crystal; space group; theory; mean atomic volume [Å^3/atom]; measured
Sc2FeCuO5; P-6m2; r2SCANh; 11.9; -
Pd3NbTe3; Pmma; r2SCAN+rVV10; 22.2; -
iron(II) telluride; P2/c; r2SCAN meta-GGA; 27.0; FeTe (P63/mmc): volume 17.67 Å³/atom (diffraction)
Au4Pt2La3; P-62m; r2SCAN meta-GGA; 23.1; -